First-principles data

Formula & Symmetry & System & experiment & Functional & Remark & Result \\
\hline
HgMn$_3$Se$_3$Te & P3m1, trigonal & - & - & PBEsol+SOC & not the ground state & maximum site-projected spin moment 4.377 μB; max. abs. orbital moment on a single atom 0.010 μB \\
AgVI4 & C2 & - & - & DFT (LDA) & - & maximum site-projected spin moment 2.045 μB \\
NiGeO$_3$ & R32, rhombohedral & R32 atomic arrangement with 75% mixed pairs & - & DFT-HSE06 & - & maximum site-projected spin moment 1.730 μB; configurational energy relative to the ordered R$\bar{3}$ structure containing 25% unlike pairs 42.47 meV per atom \\
TaCoCu$_2$Al$_4$ & P4/mmm, tetragonal & - & - & DFT (LDA) & doubtful & maximum site-projected spin moment 0.000 μB \\
Pr$_2$Zr$_2$O$_5$S$_2$ & I4/mmm, tetragonal & 5 GPa & - & TASK & - & maximum site-projected spin moment 1.853 μB \\
Cs$_2$MoI$_6$ & P$\bar{3}$m1, trigonal & - & - & DFT-HSE06 & - & maximum site-projected spin moment 1.643 μB \\
RbPrCdSe3 & Cmcm & - & - & DFT-HSE06 & - & maximum site-projected spin moment 2.000 μB \\
HfCrRuAl & F$\bar{4}$3m, cubic & up-up-down-down magnetic structure & - & WC & - & maximum site-projected spin moment 2.434 μB; energy relative to the ferromagnetically initialized state 166.2 meV per Cr atom \\
1T-Li$_2$NiO$_2$ & - & spin spiral with a rotation angle of 120° & - & DFT (LDA) & - & maximum site-projected spin moment 1.446 μB; ΔE with respect to the FM-start solution 50.32 meV per Ni atom \\
langasite-type Sr$_3$Fe$_3$Si$_2$SbO$_{14}$ & - & ++− spin pattern & Sr3Fe3Si2SbO14 (P321): ordered moment 4.31 μB (for Fe, 1.8 K, neutron powder diffraction) & DFT-PBEsol & - & maximum site-projected spin moment 3.543 μB; ΔE vs. the FM-start solution -48.67 meV per Fe atom \\
karelianite (divanadium trioxide) & - & +3% [11$\bar{2}$0] uniaxial strain, lateral dimensions fixed & unstrained V2O3 (R-3c): ordered moment 1.2 μB (for V) & DFT-HSE06 & - & maximum site-projected spin moment 1.902 μB \\
CoV & Pm$\bar{3}$m, cubic & - & - & r2SCAN+SOC & - & maximum site-projected spin moment 1.515 μB; max. abs. orbital moment on a single atom 0.041 μB \\
Ba3HfMn2O9 & P-3m1 & - & - & TASK & - & maximum site-projected spin moment 3.084 μB \\
RbCrI$_3$ & C2/m, monoclinic & - & - & ωB97X & - & maximum site-projected spin moment 3.725 μB \\
NiWO$_4$ (nickel tungsten oxide) & P2/c, monoclinic & (010)-plane biaxial strain: -1% & unstrained NiWO4 (P2/c): ordered moment 2.25 μB (single crystal, for Ni, single-crystal neutron diffraction) & DFT-r2SCAN & - & maximum site-projected spin moment 1.660 μB; median energy of optical transitions 5.810 eV; elastic strain energy 2.173 meV per atom; ⟨σ$_∥$⟩ (tension positive) -3.041 GPa \\
MnCr$_2$SiSe$_6$ & R3, rhombohedral & (0001)-plane biaxial strain: -2% & - & DFT-HSE06 & - & maximum site-projected spin moment 4.507 μB; elastic strain energy 7.834 meV per atom; ⟨σ$_∥$⟩ (tension positive) -3.094 GPa \\
CoC$_4$N$_2$H$_4$Br$_2$ & Cmmm, orthorhombic & - & - & SCAN+rVV10 & - & maximum site-projected spin moment 2.570 μB \\
LiOsF$_6$ & R$\bar{3}$, rhombohedral & - & - & DFT-HSE06 & - & maximum site-projected spin moment 2.351 μB \\
C$_4$H$_{12}$Br$_4$FeN & F$\bar{4}$3m, cubic & - & - & HSE06+D3 & - & maximum site-projected spin moment 3.948 μB \\
VRhPd$_6$ & P4/mmm, tetragonal & - & - & HSE12 & doubtful: the cells may be in different spin or electronic states, so their differences needn't come from the stated change & maximum site-projected spin moment 1.988 μB \\
CeWO$_4$ & C2/c, monoclinic & - & - & HISS & - & maximum site-projected spin moment 0.945 μB \\
ErSH & P$\bar{6}$m2, hexagonal & - & - & DFT-r2SCAN & - & maximum site-projected spin moment 2.906 μB \\
Cu$_2$MnHfS$_4$ & I$\bar{4}$2m, tetragonal & (010)-plane biaxial strain: -1% & - & vdW-DF-C09 & - & maximum site-projected spin moment 4.260 μB \\
LiFeI$_4$ & P2/m, monoclinic & FM & - & DFT-HSE06 & - & maximum site-projected spin moment 3.902 μB \\
Mn$_2$NiZnC & P4/mmm, tetragonal & all spins aligned parallel & - & WC & - & maximum site-projected spin moment 1.920 μB \\
Sc2FeVO6 & R3 & -2.4% biaxial strain in the (0001) plane, other dimensions held & - & DFT-HSE06 & - & maximum site-projected spin moment 4.111 μB; elastic strain energy 21.35 meV per atom; ⟨σ$_∥$⟩ (tension positive) -13.80 GPa \\
CuCoSb2O7 & C2 & at 8 GPa & - & DFT-HSE06 & - & maximum site-projected spin moment 2.697 μB \\
CsCrTe2 & R3m & - & - & DD-r2SCANH & - & maximum site-projected spin moment 3.402 μB \\
MnRe$_2$O$_8$ (manganese perrhenate) & P$\bar{3}$m1, trigonal & (0001)-plane biaxial strain: +1% & - & r2SCAN+rVV10 & not the ground state & maximum site-projected spin moment 4.296 μB; elastic strain energy 0.505 meV per atom; ⟨σ$_∥$⟩ (tension positive) 0.528 GPa \\
LuVPO & Pmma, orthorhombic & - & - & WC & - & maximum site-projected spin moment 2.263 μB \\
K$_2$MnFeC$_6$N$_6$ & Fm$\bar{3}$m, cubic & - & - & DFT-r2SCAN & - & maximum site-projected spin moment 4.368 μB \\
MnV$_2$O$_2$F$_8$ & C2/m, monoclinic & 1 GPa & - & DFT-HSE06 & - & maximum site-projected spin moment 4.600 μB \\